{"compound": "3C-GaP", "system": "r2SCAN-optimized structure", "method": "DFT-HSE06", "remark": "on the structure from r²SCAN", "electronic dielectric constant": 8.88, "experiment": "electronic permittivity = 9.1 (cubic)"}
{"compound": "half-Heusler TiNiSn", "space_group": "F-43m", "method": "MS2", "V/N [A^3/atom]": 16.8, "experiment": "volume = 17.44 Å³/atom (diffraction)"}
{"compound": "K₂CuIn₃Se₆", "space_group": "C2/c", "method": "HSEsol", "heat of formation [eV per atom]": -0.89}
{"compound": "MnP-type PtGe", "space_group": "Pnma", "method": "DFT (LDA)", "V/N [A^3/atom]": 15.8, "experiment": "volume = 16.14 Å³/atom (diffraction)"}